Calculated properties

[DFT (PBE)] Li2MnV3O8 (R3m), [0001] axis strained uniaxially by -1.5%: lattice parameter along the a axis = 5.815 Å, lattice parameter c = 14.59 Å, calculated density = 4.077 g/cm^3, average nearest-neighbor distance = 1.942 Å, minimum first-shell coordination distance d_min of V = 1.894 Å, longest V–neighbour distance in the first coordination sphere = 2.067 Å
[MACE-MPA-0 (machine-learned potential)] SrO (strontium oxide) (P63/mmc): volume per atom = 17.5 Å^3/atom [lab value: SrO (Fm-3m): volume = 14.99 Å³/atom (diffraction)]
[PET-OMat-S (machine-learned potential)] TaW4 (Fmmm): heat of formation = -0.04 eV per atom
[GFN1-xTB (tight binding)] NbSSe, sheet, +1% biaxial strain in its plane: near-Fermi-level density of states (DOS, window half-width ≈ 0.2 eV) = 1.553 states/eV per atom, strain energy = 1.603 meV per atom, average in-plane stress σ2D (+ tensile, − compressive) = 0.691 N/m
[MACE-MPA-0 (machine-learned potential)] LaAgZnAs2 (P3m1), applied [1-100]–[0001] shear of +1.8%: strain energy = 0.259 meV per atom, shear stress component = 0.218 GPa
[r2SCAN meta-GGA] In2CuSn3 (P63/mmc): calculated bandgap energy = 0.00 eV
[r2SCAN meta-GGA] Ti4TeS3 (P-6m2): volume per atom = 16.3 Å^3/atom
[DFT (PBE)] SiGeN2O (Cc), -1% uniaxial strain along [100]: volume per atom = 13.1 Å^3/atom
[LDA (VWN)] LaLuO3 (lanthanum lutetium oxide) (P3m1): effective mass of electrons = 1.12 m_e
[DFT (PBE)] HfMoSi4 (Cmme) (remark: doubtful): near-Fermi-level density of states (DOS, window half-width ≈ 0.4 eV) = 0.307 states/eV per atom
[DFT (PBE)] NaMnF4 (P21/c), +1% biaxial strain in the (001) plane: magnetic moment per atom = 0.67 μB/atom
[MACE-MPA-0 (machine-learned potential)] Ca2TiTaO6 (P4/mmm) (remark: without LO-TO splitting): maximum zone-center phonon frequency (no LO-TO splitting) = 625 1/cm
[r2SCAN meta-GGA] β-tin Ge (I41/amd): near-Fermi-level density of states (DOS, window half-width ≈ 0.2 eV) = 0.365 states/eV per atom, Fermi velocity averaged over the Fermi surface = 13.77 10⁵ m/s, structural energy difference relative to the P63/mmc form = 350.9 meV per atom
[DFT (PBE)] K4Mg2Ni6Au (R-3m): volume per atom = 21.7 Å^3/atom
[SevenNet-0 (machine-learned potential)] α-tungsten(VI) oxide (P4/nmm), -3% equibiaxial strain in (001) (remark: without LO-TO splitting): maximum zone-center phonon frequency (no LO-TO splitting) = 1105 1/cm
[GFN1-xTB (tight binding)] SnGe (Pmm2), [010] axis strained uniaxially by -3%: volume per atom = 28.1 Å^3/atom